First-principles data

## monoclinic Cu₂MnSiS₃Se (Cm)
WC results
net magnetization: 0.62 μB/atom

## CrSnO2 (P63/mmc), spins up-up-down-down
MS0 results
net magnetization: 0.00 μB/atom

## cubic Co₃Ge (Fm3̄m)
HSE03 results
net magnetization: 1.14 μB/atom

## tetragonal ordered Fe₃Si₀.₅Ge₀.₅ (P4/mmm), FM ordering
rMGGAC results
net magnetization: 1.74 μB/atom

## monoclinic Sc₄Mn₂Fe₂Si₃Ge (Pm), (010) biaxial strain, ε = -1.5%
r2SCAN meta-GGA results
net magnetization: 0.95 μB/atom

## trigonal KNiGaF₆ (P312), two-up, one-down spin sequence
r2SCAN meta-GGA results
net magnetization: 0.07 μB/atom

## tetragonal Sr₂CoAsO₆ (I4/m)
r2SCAN meta-GGA results
remark: not the ground state
net magnetization: 0.40 μB/atom

## trigonal HgMnTe₂ (P3m1)
r2SCAN meta-GGA results
remark: not the ground state
net magnetization: 1.25 μB/atom

## EuMg2AgSi (I4mm)
optPBE-vdW results
net magnetization: 1.40 μB/atom

## tetragonal TiNiCo₆ (I4/mmm)
DFT (PBEsol) results
net magnetization: 1.01 μB/atom

## tetragonal CrIr (P4/mmm), at the lattice parameters of VIr
r2SCAN meta-GGA results
net magnetization: 1.18 μB/atom

## orthorhombic CsNiO₂ (Cmcm), opposite spins on successive (010) layers
HSE06 hybrid DFT results
net magnetization: 0.00 μB/atom

## cubic Ag₂MnI₆ (Fm3̄m)
optB86b-vdW results
net magnetization: 0.35 μB/atom

## tetragonal UPS (I4/mmm)
DFT-LDA results
net magnetization: 0.51 μB/atom
experiment: UPS (P4/nmm): saturation moment per atom = 0.3433 μB (single crystal, 20 K, vibrating-sample magnetometry)

## tetragonal Fe₄N₃ (I4/mmm), FM ordering
DFT (PBEsol) results
net magnetization: 1.09 μB/atom

## HfTa4Fe (C2/m)
r2SCAN meta-GGA results
net magnetization: 0.06 μB/atom

## tetragonal Fe₃Al (I4/mmm)
DFT (PBEsol) results
net magnetization: 1.44 μB/atom
experiment: Fe3Al (Fm-3m): saturation moment per atom = 1.3 μB

## L12 Fe₃Ga, ε_[110] = +1%, uniaxial
r2SCAN meta-GGA results
net magnetization: 1.82 μB/atom

## cubic Ti₃GeO (Pm3̄m)
r2SCAN+rVV10 results
net magnetization: 0.59 μB/atom

## Ir4Mn (R-3m)
DFT (PBEsol) results
remark: not the ground state
net magnetization: 0.17 μB/atom

## trigonal Ti₄TaCrGe₄ (P3m1)
DFT-LDA results
net magnetization: 0.21 μB/atom

## orthorhombic MnCoNi₁₄ (Amm2)
HSE06 hybrid DFT results
net magnetization: 1.07 μB/atom

## tetragonal MnS₂ (P4₂/mnm)
r2SCAN meta-GGA results
net magnetization: 0.00 μB/atom

## SrFe2O6 (P63/mcm)
r2SCAN meta-GGA results
remark: not the ground state
net magnetization: 0.67 μB/atom

## tetragonal Ba₂LuRuO₆ (P4/mmm), at the lattice parameters of Sr₂LuRuO₆
DFT (PBEsol) results
net magnetization: 0.23 μB/atom

## tetragonal Fe₄Pt (I4/m), two-up, one-down spin sequence
MGGAC results
net magnetization: 0.73 μB/atom

## tetragonal UGeSe (I4/mmm), uniaxially strained by +1.5% along [001], zero transverse strain
HISS results
net magnetization: 0.81 μB/atom

## MgV2O5 (Cmcm), at 9 GPa
r2SCAN meta-GGA results
net magnetization: 0.25 μB/atom

## tetragonal FeHf₂Ga₂ (P4/mbm)
MS-PBEl results
net magnetization: 0.28 μB/atom

## triclinic CrFe₂S₄ (P1̄)
r2SCAN meta-GGA results
net magnetization: 0.35 μB/atom

## hexagonal H₄FeNBr₃ (P6₃)
DFT (PBEsol) results
net magnetization: 0.44 μB/atom

## tetragonal Sr₂CuFeO₃S (P4/nmm)
MGGAC results
net magnetization: 0.61 μB/atom